First-principles data

With r2SCAN, we obtain for Hf2NS2 (space group R-3m) an atomic volume of 18 Å3/atom.
Calculations on LuAlB2O6 (space group C2/c) with r2SCAN yield an atomic volume of 8 Å3/atom.
With PBE, we obtain for ThReSi (space group P4/nmm) an atomic volume of 21 Å3/atom.
With r2SCAN, we obtain for K2HfTeO6 (space group Fm-3m) an atomic volume of 13 Å3/atom.
Calculations on TiTa4C5 (space group I4/m) with r2SCAN yield an atomic volume of 11 Å3/atom.
Calculations on Y2CI2 (space group R-3m) with optB86b-vdW yield an atomic volume of 27 Å3/atom.
Calculations on Dy5Pd2In (space group P212121) with r2SCAN yield an atomic volume of 26 Å3/atom.
Calculations on beta-GaO(OH) with r2SCAN yield an atomic volume of 8 Å3/atom. Experimentally, GaO(OH) (Pnma) has a volume of 8.19 Å³/atom (diffraction).